formula	symmetry	case	theory	remark	result	lab value
δ-tungsten mononitride	P-6m2, no. 187	substitutional lanthanum impurity at the tungsten site (La_W), 1/18 substitution	hybrid DFT (HSE06)	-	density of states within about 0.4 eV of the Fermi level 0.159 states/eV per atom	-
VRuFePt	Pmmm, no. 47	neutral vanadium-site vacancy (v_V), 32-atom supercell, referenced to the pure elements	r2SCAN+rVV10	doubtful: it includes the strain energy of another functional's geometry	formation energy 3.06 eV	-
double perovskite Ba2CdTeO6(1 1 0) slab	-	8.8 Å slab	HISS+SOC	-	electron affinity 4.00 eV	-
L12 ZrRh3	Pm-3m	Hf substituting for Zr, 1 in 8	DFT (r2SCAN)	-	density of states within about 0.4 eV of the Fermi level 0.852 states/eV per atom	-
BaCu2Te2	Pnma	-	M05	-	calculated band gap 1.85 eV	-
V8Au(1 1 0) slab	I4/mmm, no. 139	18.8 Å slab	HISS	-	work function 4.56 eV	-
VMoN(1 0 0) slab	P4/nmm, no. 129	7.2 Å slab	DFT (r2SCAN)	doubtful	mean distance to the nearest neighbour 1.987 Å; distance between the film's outermost nuclei 5.758 Å; shortest distance between two atoms 1.871 Å	-
AgInS2	R3m	neutral S vacancy (6-fold site), 28-atom cell	DSH	-	calculated widest gap near the Fermi level 1.585 eV; calculated gap between filled and empty levels 1.585 eV	undoped AgInS2 (chalcopyrite, I-42d): band gap = 1.87 eV (direct)
Cs2MgZnAg2S4	C222, no. 21	-	DFT-PBEsol	-	formation energy -0.91 eV per atom	-
SrBiSe2F	P4/nmm, no. 129	free-standing 2D crystal, 1 monolayer	rVV10	-	electron affinity 4.64 eV	-
BaPb4Te4S	Immm	-	DFT (r2SCAN)	-	energy of mixing from BaPb4Te5 and BaPb4S5 in the Immm structure 13.64 meV/atom	-
HgZn4S3Te2	Cm, no. 8	-	DFT-PBEsol	-	mean electron effective mass 0.09 electron masses	-
dilithium peroxide (LiO)	Pnma, no. 62	(0 0 1) slab, 12.3 Å slab	hybrid DFT (HSE06)	-	calculated band gap 3.98 eV	bulk LiO (P63/mmc): optical gap = 3.0 eV (powder, 295 K, UV/Vis diffuse reflectance)
ZrNb3CN3	P3m1	(11-20) surface, 7.6 Å film	hybrid DFT (HSE06)	-	density of states within about 0.2 eV of the Fermi level 0.354 states/eV per atom	-
Li4CuNCl2	Immm, no. 71	-	DFT-PBEsol	-	bulk modulus 41 GPa	-
YFe2Ge2	I4/mmm	(100) surface, 5.9 Å film	hybrid DFT (HSE06)	-	calculated band gap 0.00 eV	bulk YFe2Ge2 (ThCr2Si2 type, I4/mmm): band gap = 0 eV (a metal, no gap)
Hf2IrCo2	-	(100) film, about 10 Å thick (on the ordered crystal's own axes)	DFT (r2SCAN)	doubtful	work function 3.49 eV	-
AlIn3Se10	P1, no. 1	-	r2SCAN+D3(BJ)	-	hole mass (harmonic mean over directions) 1.279 m_e; energy of mixing from In2Se5 and Al2Se5 in the Cc structure 7.874 meV/atom	-
Mg2Sc2Ag3Zn	P-4m2, no. 115	neutral scandium-site vacancy (V_Sc), 32-atom supercell, referenced to the pure elements	DFT (r2SCAN)	-	formation energy 2.19 eV	-
Ca3MgN	Pm-3m, no. 221	substitutional oxygen impurity at the nitrogen site (O_N), 1/7 substitution	HISS	-	density of states within about 0.4 eV of the Fermi level 0.447 states/eV per atom	-
Nb3Si2	P4/mbm	Ag substituting for Si, 1 in 12	r2SCAN+D3(BJ)-ATM	-	density of states within about 0.4 eV of the Fermi level 0.485 states/eV per atom	-
K2CdSiTe4	I-42m	-	DFT (r2SCAN)	doubtful	hole mass (harmonic mean over directions) 0.707 m_e	-
CsBiSTe(11-20) slab	R3m, no. 160	10.9 Å slab	sX-LDA	-	ionization potential 4.34 eV	-
CaMgZn2Al	I-4m2	(100) surface, 10.5 Å film	MVS	-	work function 3.67 eV	-
AuBS2	P21, no. 4	-	DFT-PBEsol	-	transverse speed of sound in a polycrystal 2.364 km/s; elastic Debye temperature 302.0 K	-
MgLa4Ru	F-43m, no. 216	substitutional iron impurity at the ruthenium site (Fe_Ru), 1/4 substitution	DFT (r2SCAN)	-	lattice constant a 14.27 Å; mean distance from the doped site to its 6 nearest neighbours 2.862 Å; change in volume per atom -1.092 %	-
BaYCuNiO5	P4mm, no. 99	substitutional silver impurity at the copper site (Ag_Cu), 1/4 substitution	r2SCAN+rVV10	doubtful: it includes the strain energy of another functional's geometry	substitution energy 0.73 eV	-
Ca3PdIn3Sn2	P-62m	-	BEEF-vdW	doubtful: it includes the strain energy of another functional's geometry	formation energy -0.54 eV per atom	-
IrRh8(0 0 1) slab	I4/mmm, no. 139	7.6 Å slab	hybrid DFT (HSE06)	doubtful: it includes the strain energy of another functional's geometry	surface energy 2.93 J/m²	-
In6AlN7	R3m	Sn substituting for Al, 1 in 4	GAM	doubtful: it includes the strain energy of another functional's geometry	substitution energy 0.91 eV	-
K3Au3As2	R-3m, no. 166	-	DFT (r2SCAN)	-	calculated widest gap near the Fermi level 1.288 eV; calculated gap between filled and empty levels 1.288 eV	-
Ca2Ag	Pnma, no. 62	-	OFR2	-	density of states within about 0.4 eV of the Fermi level 0.776 states/eV per atom	-